crystal; space group; case; measured; functional; remark; result
B2 MgAg; Pm-3m; -; volume = 17.64 Å³/atom (diffraction); PET-OMat-S (machine-learned potential); -; average volume per atom 19 Å3/atom
In₂AsP; No. 115; -1% uniaxial strain along [001]; -; DFT-PBE; -; "energy relative to the unstrained structure 0.378 meV atom⁻¹; σ_uniaxial (tensile > 0) -0.433 GPa"
Ag3Ga3Sn2; Pmm2; -; -; DFT-PBE; -; longest Sn bond length in the first coordination shell 3.565 angstrom
Pb2ZrNbO6; P4/mmm; +2.4% uniaxial strain along [100]; -; DFT-PBEsol; -; average volume per atom 14 Å3/atom
V2O3; R-3m; -; -; DFT-PBE; -; D(E) averaged from about 0.2 eV below to about 0.2 eV above E_F 0.418 states/eV per atom
chalcopyrite NaPN2; I-42d; -1.6% biaxial strain in the (001) plane; -; DFT-PBE; -; computed E_gap 4.5 eV
SrSn₃Te₄; No. 221; -; -; DFT-PBE; doubtful: the gap is so narrow that the bands may be inverted; hole effective mass (harmonic mean over directions) 0.059 m_0
SiGe; No. 6; -3% uniaxial strain along [001]; Si0.5Ge0.5 (diamond-type random alloy, Fd-3m): highest zone-centre phonon = 490 cm⁻¹ (film, 300 K, Raman scattering); Tersoff (force field); without LO-TO splitting; maximum zone-center phonon frequency (no LO-TO splitting) 513 cm⁻¹
TaNbO5; Pmc21; -; -; DFT-PBEsol; without LO-TO splitting; maximum zone-center phonon frequency (no LO-TO splitting) 998 cm⁻¹
Rb₅AgTe₃; No. 189; -; -; DFT-PBEsol; without LO-TO splitting; maximum zone-center phonon frequency (no LO-TO splitting) 137 cm⁻¹
NiAs-type AuSn; -; -; melting point = 418 °C (thermal analysis); DFT-PBEsol; -; "D(E) averaged from about 0.2 eV below to about 0.2 eV above E_F 0.317 states/eV per atom; average v_F 11.41 10⁵ m/s; T_m 628.0 K"
CoAg₂Al₃; No. 156; -3% uniaxial strain along [1-100]; -; DFT-PBEsol; -; "D(E) averaged from about 0.2 eV below to about 0.2 eV above E_F 0.501 states/eV per atom; spin polarisation of the electronic states near the Fermi level -18.31 %; largest atomic spin magnetic moment 0.518 μ_B"
Sc₆CoTe₂; No. 189; -0.5% uniaxial strain along [0001]; -; PET-MAD-S 1.6 (machine-learned potential); -; average volume per atom 22 Å3/atom
MnBi; P63/mmc; +1.2% biaxial strain in the (0001) plane; unstrained MnBi (low-temperature phase, P63/mmc): saturation moment per atom = 1.98 μB; AM05; -; magnetic moment 1.7 μB/atom
HfZrSe₄; No. 119; -3% uniaxial strain along [001]; -; DFT-r2SCAN; doubtful: the gap is so narrow that the bands may be crossed or inverted; computed direct band gap 0.173 eV
In₂HfTiSi₂; No. 164; -; -; DFT (LDA); -; computed E_gap 0.0 eV